First-principles data

formula	space group	case	experiment	method	remark	result
Cd2SeTe	P3m1	-1.6% biaxial strain in the (0001) plane	-	bond-order (force field)	without LO-TO splitting	highest Γ-point phonon frequency 219 cm-1
trigonal diantimony trioxide	P-3m1	-	Sb2O3 (Fd-3m): optical gap 4.0 eV (roughly, for indirect transitions, at an unstated temperature, by optical measurements)	PBE	-	computed VBM–CBM gap 0.42 eV
K2NiF4-type dicalcium germanate	-	at 5 GPa	-	PBEsol	-	computed minimum direct energy gap 4.096 eV
monoclinic Co2GeSi	P2_1	-1.6% (100) biaxial strain	-	PBE	-	cell length a 4.605 Å; cell parameter along the b axis 4.465 Å; c-axis length 4.478 Å; theoretical density 7.885 g/cc; mean nearest-neighbor separation 2.330 Å; distance from silicon to the closest atom in its first coordination shell 2.309 Å
rhombohedral BaHgTe2	R-3m	-	-	PBEsol	doubtful: the gap is so narrow that the bands may be inverted	electron effective mass 0.05 m_e
monoclinic ZrTi5N6	C2/m	-2% (001) biaxial strain	-	PBE	-	density of states within about 0.4 eV of the Fermi energy 0.417 states/eV per atom; energy difference ΔE with respect to the unstrained lattice 13.30 meV/atom; average of the two in-plane principal stresses (tension taken as positive) -10.84 GPa
W3Ni	Pm-3m	-	-	PET-OMat-S (machine-learned potential)	-	G_Hill 62.99 GPa; Hill Young's modulus EH 175.9 GPa; elastic constant C11 300.9 GPa; elastic constant C12 273.0 GPa; elastic constant C44 149.6 GPa
rhombohedral In3AlPSb3	R3m	-	-	PBE+D4	-	average volume per atom 24.8 A^3/atom
trigonal GeBi2Sb2Te7	P3m1	+3% (0001) biaxial strain	-	rev-vdW-DF2	-	ε⊥ (normal to the (0001) plane) -3.220 %
4H-zinc(II) sulfide	P6_3mc	-	a = 3.82, c = 12.48 Å (4H); ZnS (phase not stated): density 4.09 g/cm³ (Irtran 2)	r2SCAN	-	cell length a 3.808 Å; c-axis length 12.47 Å; theoretical density 4.133 g/cc; mean nearest-neighbor separation 2.333 Å
hexagonal boron nitride	-	+0.75% (0001) biaxial strain	unstrained BN (hexagonal (h-BN), P63/mmc): band gap 5.8 eV (reflection)	rev-vdW-DF2	-	computed VBM–CBM gap 3.43 eV
tetragonal silver monoxide	P4_2/mmc	-	-	MACE-MPA-0 (machine-learned potential)	-	lowest zone-center optical phonon frequency (negative if imaginary) 91.78 cm-1
rhombohedral elemental antimony	-	under biaxial strain of +3.6% in the (0001) plane, other dimensions fixed	unstrained Sb (rhombohedral beta-phase (grey arsenic type), R-3m): highest zone-centre phonon 149.2 cm⁻¹ (Raman spectroscopy)	PBE	without LO-TO splitting	highest Γ-point phonon frequency 135 cm-1
orthorhombic In2SeS	Pmn2_1	-1.6% (001) biaxial strain	-	r2SCAN	-	average volume per atom 25.7 A^3/atom
PtAs2	C2/c	-	-	LDA	-	lowest zone-center optical phonon frequency (negative if imaginary) 61.58 cm-1
tetragonal ScInN2	P-4m2	-	-	revPBE	-	electron effective mass 0.27 m_e
CdHgSSe	P3m1	-	-	MACE-MPA-0 (machine-learned potential)	-	average volume per atom 28.6 A^3/atom
rhombohedral TiTaCo8Cu2	R3m	-3% strain along the [0001] axis, no transverse cell relaxation	-	PBEsol	-	computed VBM–CBM gap 0.00 eV
rhombohedral InGaAsSb	R3m	-	-	vdW-DF-C09	-	ΔHf -0.08 eV/atom
FeScO2Cl2	-	2D slab	-	PBEsol	not the ground state	net spin moment 0.79 μB/atom
monoclinic iron thiophosphate	C2/m	-	-	LDA	not the ground state	net spin moment 0.00 μB/atom
orthorhombic TiHf2TaSi4	Pmmm	-	-	RPBE	-	density of states within about 0.2 eV of the Fermi energy 0.528 states/eV per atom
Hf5Al2C3	R-3m	-1.2% biaxial strain in the (0001) plane	-	PBE	-	energy difference ΔE with respect to the unstrained lattice 5.241 meV/atom; average of the two in-plane principal stresses (tension taken as positive) -4.458 GPa
tetragonal Sr2CuO4	I4/mmm	+3% uniaxial deformation along [001]	unstrained Sr2CuO4 (I4/mmm): a = 3.795, c = 12.507 Å (oxygen content 4-δ)	LDA	-	cell length a 3.766 Å; c-axis length 12.43 Å; theoretical density 5.702 g/cc; mean nearest-neighbor separation 2.083 Å; distance from copper to the closest atom in its first coordination shell 1.883 Å; longest Cu bond length in the first coordination shell 1.937 Å
monoclinic SiGe	Pm	under biaxial strain of +2% in the (001) plane, other dimensions fixed	-	PBE	-	mean nearest-neighbor separation 2.435 Å; distance from silicon to the closest atom in its first coordination shell 2.383 Å; longest Si bond length in the first coordination shell 2.486 Å
hexagonal gallium(III) nitride	-	-	electronic permittivity 5.35 (wurtzite, high-frequency), refractive index 2.4 (wurtzite, at 555 nm, 300 K)	PBEsol	-	lowest zone-center optical phonon frequency (negative if imaginary) 137.9 cm-1; average ε∞ 5.835; directionally averaged long-wavelength refractive index 2.416
cubic zirconium nitride fluoride	F-43m	-	-	r2SCAN	-	Hill-averaged Poisson ratio 0.343; longitudinal sound speed in the polycrystalline material 7.332 km s⁻¹; S-wave velocity of the polycrystalline material 3.582 km s⁻¹; ΘD (elastic) 529.4 K
hexagonal CrTi6C4Al	P-6m2	-	-	MACE-MPA-0 (machine-learned potential)	-	average volume per atom 12.5 A^3/atom
β-tin(II) fluoride	P2_12_12_1	-	volume 18.11 Å³/atom (diffraction)	rev-vdW-DF2	-	average volume per atom 17.3 A^3/atom
monoclinic Sn9C	Cm	-	-	PET-OMAD-S (machine-learned potential)	without LO-TO splitting	highest Γ-point phonon frequency 528 cm-1
tetragonal Ge2HfZrO6	P4mm	-	-	PBE	-	electron effective mass 0.59 m_e
Bi2FeAlO6	C2/m	at 2 GPa	-	AM05	-	density of states within about 0.2 eV of the Fermi energy 0.303 states/eV per atom; spin polarisation in the vicinity of the Fermi level -59.01 %